DFT results

Within GGA-PBE, MgNb2O6 (P4_2/mnm) is found to have an atomic volume of 11.7 Å3/atom. As measured, MgNb2O6 (Pbcn) has a volume of 11.31 Å³/atom (diffraction).
Al3GaN4 (Pm-3m) was studied in PET-OMat-S (machine-learned potential), where its atomic volume equals 8.8 Å3/atom.
Within SevenNet-l3i5 (machine-learned potential), matlockite (PbFCl) (P4/nmm) ((001) plane strained biaxially by -1.5%) is found to have an atomic volume of 21.0 Å3/atom. Experimentally, unstrained PbFCl (P4/nmm) has a volume of 20.31 Å³/atom (diffraction).
Within SevenNet-0 (machine-learned potential), BaSrHfSnO6 (Pmmm) is found to have an atomic volume of 14.4 Å3/atom.
AuBi3 (P4/mmm) was studied in r2SCAN meta-GGA, where its atomic volume equals 31.0 Å3/atom.
Within PBE+U, Cr5Tl7O12 (C2/m) is found to have an atomic volume of 16.2 Å3/atom.
Within GGA-PBEsol, PbSnSTe (R3m) ((0001) plane strained biaxially by -1%) is found to have an atomic volume of 28.0 Å3/atom.
β-K2CO3 (uniaxial [010] strain of +1.5%) was studied in r2SCAN meta-GGA, where its atomic volume equals 15.6 Å3/atom. In the lab, unstrained K2CO3 (P21/c) shows a volume of 15.66 Å³/atom (diffraction).
ordered Mg0.5Zn0.5O (P4/mmm) ((001) plane strained biaxially by -0.75%) was studied in DFT-LDA, where its atomic volume equals 9.3 Å3/atom.
Within PBEsol+D3(BJ), InGa2As3 (Imm2) is found to have an atomic volume of 24.2 Å3/atom.
Within vdW-DF-cx, BaSe3 (P-42_1m) ((001) plane strained biaxially by +1.5%) is found to have an atomic volume of 27.9 Å3/atom. Experiment gives unstrained BaSe3 (P-421m) a volume of 28.15 Å³/atom (diffraction).
GdFe12C6 (R-3m) was studied in PBE+U, where its atomic volume equals 9.4 Å3/atom.